First-principles data

r2SCAN+U predicts that Ni7(PO4)6 (space group P-1) has a density of 4.14 g/cm³, an energy above competing phases of 86 meV/atom and a states at Fermi level of 0.26 per eV per atom.
r2SCANh gives Bi6MoO12 (space group R-3) an electronic permittivity of 6.02, a lowest optical vibration at Γ of 55 cm⁻¹ and a highest vibration at Γ, with the longitudinal shift of 798 cm⁻¹.
r2SCAN predicts that Zn3BeSe4 (space group P-43m) has a mean electron effective mass of 0.17 electron masses.
r2SCAN gives Zr2RuSi2 (space group C2/m) a volume of 17 Å³ per atom.
r2SCAN gives a (210) slab of Ba5Bi2O2 (space group P4/mmm) a surface energy of 0.5 J/m².
r2SCAN+rVV10 gives Ca3V2O8 (space group C2/m) a volume of 13 Å³ per atom.
HSE06 gives Cu2SnSe2S (space group Cc) a theoretical band gap of 0.3 eV.
r2SCAN gives the (211) surface of LuPd2Si (space group Pnma) a work function of 4.2 eV.
r2SCAN gives Cu2GeTe3 (space group Imm2) a transmittance of daylight through a film 200 nm thick of 0.00 %, a plasmonic quality −ε1/ε2 at 555 nm of 0.00, a reflectance at 555 nm of 33 % and a contrast of the reflectance between polarisations at 555 nm of 12 points.
r2SCAN gives a (11-21) slab of CaCu5-type YCo5 a surface energy of 2.0 J/m².
r2SCAN predicts that a (10-1) slab of Nb3NiSi3 (space group C2/m) (no spin) has a work function of 4.1 eV.
r2SCAN, of the electrons alone, at long wavelengths gives SrTaF7 (space group P2_1/m) a refractive index of 1.547 and a birefringence of 0.027.
r2SCAN predicts that AsPO5 (space group P4_12_12) has a theoretical band gap of 3.4 eV.
r2SCANh predicts that Bi2O2(SO3) (space group P1) has an electronic permittivity of 4.83, a lowest optical vibration at Γ of 62 cm⁻¹ and a highest vibration at Γ, with the longitudinal shift of 1092 cm⁻¹.
r2SCAN+rVV10 gives In2SbTe (space group P4/mmm) a shear modulus of 29 GPa and a Young's modulus of 75 GPa.
r2SCAN+rVV10 gives TlBaAg2Te4 (space group I4mm) a bulk modulus of 37 GPa.
r2SCAN gives La3GaO6 (space group Cmc2_1) a largest coupling of a longitudinal thickness vibration of 0.0 %, a largest longitudinal piezoelectric strain coefficient of 1.8 pC/N, a largest longitudinal piezoelectric stress coefficient of 0.09 C/m², a largest transverse coefficient e31,f of a clamped film of 0.35 C/m², a largest longitudinal piezoelectric voltage coefficient of 11.5 mV m/N and a largest harvesting figure e31,f²/ε of 0.8 GPa.
r2SCAN, with independent particles predicts that Sc2SbTe (space group R-3m) has a film's extinction coefficient k at 365 nm of 1.78 and a film's refractive index n at 365 nm of 2.85.
Meep, on r2SCAN with the gap of HSE06 gives Lu2Ru2O7 (space group Fd-3m) a wire-grid extinction ratio at 248 nm of 26.3 dB and a wire-grid transmittance at 248 nm of 48 %.
HSE06+D3 predicts that Ba5Ti2N6 (space group P-1) has a theoretical band gap of 2.5 eV.
AMSET without the carriers' screening of phonons (r2SCAN's bands fitted to HSE06's, with spin-orbit coupling) gives ε-InSe a share of polar phonons in the pure crystal's scattering of holes at 600 K of 90 %, a ratio of the best axis's peak power factor with holes at 600 K by AMSET to the worst axis's at that doping of 4.8, a peak power factor with holes at 600 K by AMSET along the best axis of 15.4 μW/(cm K²), a conductivity with 10¹⁹ holes per cm³ at 600 K by AMSET of 45 S/cm and a mobility with 10¹⁹ holes per cm³ at 600 K by AMSET of 28 cm²/(V s).
r2SCAN gives cubic SrNiO3 a formation energy of -1.7 eV per atom.
r2SCAN+rVV10 gives Mg2Cd2TeSe3 (space group C2) a volume of 29 Å³ per atom.
r2SCAN predicts that Hf4NiP (space group P4/mcc) has a theoretical band gap of 0.0 eV.
r2SCAN+rVV10 gives AlSiS (space group R-3m) a lattice thermal conductivity along a at 300 K by the Boltzmann equation in r2SCAN of 41.86 W/(m K), a lattice thermal conductivity along b at 300 K by the Boltzmann equation in r2SCAN of 41.86 W/(m K), a lattice thermal conductivity along c at 300 K by the Boltzmann equation in r2SCAN of 3.30 W/(m K), a free path beyond which half of the heat is carried at 300 K by the Boltzmann equation in r2SCAN of 78.7 nm, a mean lattice thermal conductivity with one isotope of each element at 300 K by the Boltzmann equation in r2SCAN of 29.59 W/(m K) and a share of the heat-carrying phonons' scattering that is by four-phonon collisions at 300 K by the Boltzmann equation in r2SCAN of 7.1 %.
r2SCAN+U predicts that K2MnV2O7 (space group P-421m) has a volume of 17 Å³ per atom.
r2SCAN+U+rVV10 gives the (111) surface of Ba2TiOF6 (space group Cc) a surface energy of 0.4 J/m².
r2SCAN predicts that the (11-20) surface of K4Ta3NbO12 (space group R-3m) has a surface energy of 1.1 J/m².
r2SCAN predicts that In4GeS3 (space group I4/mmm) has a volume of 22 Å³ per atom.
Measurements on W18O49 (P2/m) find a volume of 13.16 Å³/atom (diffraction). r2SCAN+U predicts that W18O49 (space group P2/m) has a volume of 13 Å³ per atom.
r2SCAN+D4 predicts that Ga2Se5 (space group C2/m) has a bulk modulus of 22 GPa.
r2SCAN gives Pt2InGa (space group P21/m) a theoretical band gap of 0.0 eV.